DFT results

Compound & Space group & Case & Functional & Remark & Result & measured \\
\hline
Ni3Sb2Te2 & Cm & - & r²SCAN+rVV10 & - & charge-current spin polarization Pj (majority spin positive) 0.00 %; rms electron velocity at the Fermi level 5.50 10⁵ m/s; minimum plasma frequency over all directions 2.99 eV; ρλ 15.7 10⁻¹⁶ Ω m²; minimum ρλ over the transport axes 12.8 10⁻¹⁶ Ω m²; resistivity–mean free path product along the least favorable axis 28.8 10⁻¹⁶ Ω m² & - \\
Ba3Cu4Sb4 & C2/m & - & r²SCAN with the coupling to phonons & - & Sommerfeld constant γ from r2SCAN 5.37 mJ/(mol K²) & - \\
CuAl₂Se₄ & No. 121 & - & r²SCAN+rVV10 & - & total magnetic moment per atom 0.00 Bohr magnetons per atom & - \\
LiInF4 & Pbcn & - & HSE06 & - & total magnetic moment per atom 0.00 Bohr magnetons per atom & - \\
Mg₇In₅ & No. 65 & (201) slab & r2SCAN & - & WF 3.79 eV & - \\
LuScN₂ & No. 166 & - & HSE06 & - & calculated energy gap 0.84 eV & - \\
CaCl2-type platinum dioxide & - & temperature: 300, grain: 20, mass of: O, mass: 64.0 & Boltzmann equation in the hybrid HSE06, with O's mass set to 64 & - & direction-averaged κL (20 nm grains, 300 K, HSE06 phonon BTE, one element's mass modified) 9.37 W/m·K & - \\
ordered Mg₀.₆Hg₀.₄Se & No. 119 & - & ensemble Monte Carlo (on r²SCAN's valleys corrected by HSE06) & - & average electron transit velocity for the first 50 nm traveled in a 100 kV/cm field 2.42 10⁷ cm/s; electron drift velocity under an applied field of 100 kV/cm 1.18 10⁷ cm/s & - \\
CuScAs₂O₇ & No. 5 & - & r²SCAN, of the electrons alone, at long wavelengths & - & optical anisotropy Δn 0.237; optical index n 2.051 & - \\
SiN2 & Pa-3 & - & r2SCAN & - & total magnetic moment per atom 0.00 Bohr magnetons per atom & - \\
AgCuHgGeTe₄ & No. 82 & - & r²SCAN+rVV10 & - & formation energy per atom -0.10 eV per atom & - \\
LiMg₃Ga₃ & No. 12 & - & r²SCAN, from the Fermi surface & - & average Drude plasma frequency 4.88 eV & - \\
LiScVO₄ & No. 74 & temperature: 300, mass of: Li, mass: 60.0 & Boltzmann equation in r²SCAN, with Li's mass set to 60 & without scattering by spins & average lattice thermal conductivity at 300 K (BTE, r2SCAN) with the atomic mass of one element changed 4.93 W/m·K; phonon thermal conductivity κph in the highest-κ direction at 300 K, from the Boltzmann equation with r2SCAN and a modified mass for one element 5.28 W/m·K; lowest directional κL at 300 K (r2SCAN, phonon BTE, mass of one element altered) 4.48 W/m·K; lattice thermal conductivity anisotropy κ_max/κ_min at 300 K with one element's mass changed (BTE, r2SCAN) 1.18; orientationally averaged lattice thermal conductivity κl at 300 K with monoisotopic elements and mass substitution on one species (Peierls–Boltzmann equation, r2SCAN) 5.04 W/m·K; a-axis lattice thermal conductivity κ_lat at 300 K with mass substitution on one element (r2SCAN, phonon BTE) 5.28 W/m·K & - \\
K5BiO5 & C2 & - & r2SCAN & - & total magnetic moment per atom 0.00 Bohr magnetons per atom & - \\
Nd₂Pt₈Si & No. 38 & - & r2SCAN & - & volume 18.4 Å3/atom & - \\
CuCd₃ & No. 136 & - & r2SCAN & - & volume 20.1 Å3/atom & - \\
YZr3Al8 & P3m1 & spin-orbit: if heavy & anisotropic Eliashberg theory in r²SCAN & - & r2SCAN superconducting critical temperature from the anisotropic Eliashberg equations with any spin–orbit coupling (SOC) correction applied 0.0 K & - \\
Sb₃AsS₆ & No. 26 & - & r²SCAN+rVV10 & - & density 4.37 g cm⁻³; decomposition energy (negative if stable) 19 meV/atom; cohesive energy Ec 3.23 eV per atom & - \\
ZnBeGe₂N₄ & No. 82 & - & HSE06 & - & total magnetic moment per atom 0.00 Bohr magnetons per atom & - \\
half-Heusler GdPdBi & - & transition: Néel & r²SCAN+U linear response, Monte Carlo & - & linear-response Néel temperature TN 19 K & Néel temperature 13.2 K (from the heat capacity and magnetisation, on a single crystal) \\
Mg₂CdSe₃ & No. 9 & - & HSE06, with r²SCAN's spin-orbit correction & - & calculated bandgap of the photodiode absorber 2.77 eV & - \\
B3 beryllium selenide & - & temperature: 300 & PBEsol & - & phonon thermal conductivity κph in the best heat-conducting direction at 300 K (Boltzmann transport, PBEsol functional) 110.18 W/m·K; average κL at 300 K without isotope scattering (PBEsol, phonon BTE) 266.29 W/m·K; relative contribution of four-phonon processes to the scattering of heat-carrying modes at 300 K, from the Boltzmann transport equation with the PBEsol functional 9.3 %; thermal-conductivity-weighted median phonon mean free path Λ50 at 300 K (Boltzmann transport, PBEsol) 151.9 nm; phonon thermal conductivity in the a direction at 300 K from the BTE with PBEsol force constants 110.18 W/m·K; lattice thermal conductivity along the b axis at 300 K from the Boltzmann transport equation with PBEsol 110.18 W/m·K & - \\
Hf₄CN₃ & No. 166 & - & phonons alone in PBEsol, at 300 K & - & electron mean free path λ (300 K) 7.4 nm & - \\
Sr₂AuGe₃ & No. 12 & - & r2SCAN & - & volume 25.0 Å3/atom & - \\
NiAuGe₂ & No. 164 & - & the RPA on formation and cohesion (on r²SCAN's orbitals) & - & random-phase-approximation (RPA) formation energy -0.03 eV per atom; RPA atomization energy per atom 3.85 eV per atom & - \\
ZrRh₂Au & No. 123 & - & PBEsol & - & volume 15.6 Å3/atom & - \\
BaBi2O6 & P-31m & - & HSE06 & - & calculated Eg (direct) 2.86 eV & optical gap 1.93 eV (diffuse reflectance) \\
PdAuO₂ & No. 12 & - & r2SCAN & - & maximum on-site magnetic moment 0.47 Bohr magnetons; magnetic polarization J 0.00 T; abs(P(EF)) 0.00 %; min(E_non-FM) − EFM -9 meV per magnetic atom & - \\
Cu₇Ge₃ & No. 12 & (510) slab & r2SCAN & - & surface energy σ 0.85 J m⁻² & - \\
TiTa₂Mo & No. 71 & - & r²SCAN with the coupling to phonons & - & Sommerfeld constant γ from r2SCAN 15.69 mJ/(mol K²) & - \\
filled skutterudite LaFe₄Sb₁₂ & - & - & r2SCAN & - & formation energy per atom -0.14 eV per atom & - \\
AgMg₂InTe₄ & No. 121 & - & a thermal average over PBEsol's bands (fitted to HSE06's, with spin-orbit coupling) & - & electron conductivity effective mass (HSE06) 0.172 m₀ & - \\